CaCO3 (P212121): theory against experiment

Volume. Calculations give 12.72 Å³/atom with DFT-PBE, 10.38 Å³/atom with DFT-r2SCAN and 12.43 Å³/atom with DFT-HSE06. Measurements give 12.11 Å³/atom (diffraction).